First-principles data

| Crystal | Space group | System | Theory | Remark | Volume [Å³ per atom] | lab value |
|---|---|---|---|---|---|---|
| Ta$_2$NbCo$_6$Cu$_3$ | Immm, orthorhombic | - | PET-OMat-S (machine-learned potential) | - | 12.5 | - |
| KLi$_2$BiS$_4$ | I$\bar{4}$2m, tetragonal | - | SevenNet-0 (machine-learned potential) | - | 25.5 | - |
| V-phase Sc$_2$AlSi$_2$ | - | - | SG4 | - | 17.0 | - |
| Ti$_3$SnO$_8$ | Immm, orthorhombic | - | PET-MAD-S 1.6 (machine-learned potential) | - | 10.8 | - |
| Sn$_5$GeSi$_4$C$_2$ | Cm, monoclinic | biaxially strained by +1% in the (001) plane | DFT (PBEsol) | - | 21.8 | - |
| HgZn$_3$S$_4$ | Cm, monoclinic | 1 GPa | DFT (PBEsol) | - | 20.4 | - |
| Zn$_3$TeS$_2$ | I2$_1$2$_1$2$_1$, orthorhombic | biaxially strained by +3% in the (001) plane | DFT-LDA | - | 20.0 | - |
| Ti$_4$Mo$_3$Pt | Pmmm, orthorhombic | - | AM05 | - | 15.1 | - |
| K2ThBr6 | P-31m, trigonal | uniaxial strain ε = +2% along [11-20] | PET-OMat-S+D3(BJ) (machine-learned potential) | - | 39.7 | - |
| B4N2PAs | P3m1 | - | hybrid DFT (HSE06) | - | 9.1 | - |
| Fe10SiGe | C2/m | - | DFT (r2SCAN) | doubtful | 11.7 | - |
| Ag2Al | Cm | - | BEEF-vdW | - | 17.5 | - |
| TiRe$_3$S$_5$Te$_3$ | P3m1, trigonal | - | HSE06+D3(BJ) | - | 18.9 | - |
| ZrCuIn | F$\bar{4}$3m, cubic | - | hybrid DFT (HSE06) | - | 19.9 | - |
| Ga$_4$Al$_2$N$_5$Sb | P3m1, trigonal | - | PET-OMat-S (machine-learned potential) | - | 14.2 | - |
| Mo2BC | Amm2 | - | DFT (r2SCAN) | - | 10.1 | - |
| SrLaIr4Ge4 | Cmmm | - | DFT (r2SCAN) | - | 18.8 | - |
| Ta$_2$AgAl$_5$ | P4/mmm, tetragonal | - | BEEF-vdW | - | 16.6 | - |
| barium zincate (BaZnO$_2$) | Cmcm, orthorhombic | biaxially strained by +2% in the (010) plane | PET-OMAD-S (machine-learned potential) | - | 15.6 | unstrained BaZnO2 (P3121): volume 17.00 Å³/atom (diffraction) |
| MgMnPt2 | Pmmm | +0.75% uniaxial strain along [110] | DFT (PBEsol) | - | 14.8 | - |
| Mg$_2$Al$_2$Te$_4$Se | P$\bar{3}$m1, trigonal | uniaxial strain ε = +1% along [1$\bar{1}$00] | r2SCAN+D3(BJ) | - | 28.4 | - |
| Ga2SiSe | I-42d | - | HISS | - | 22.9 | - |
| MgLa$_2$HfO$_6$ | R3, rhombohedral | - | DFT (r2SCAN) | doubtful | 13.1 | - |
| Cd$_3$SnSe$_4$ | I$\bar{4}$2m, tetragonal | - | WC | - | 30.1 | - |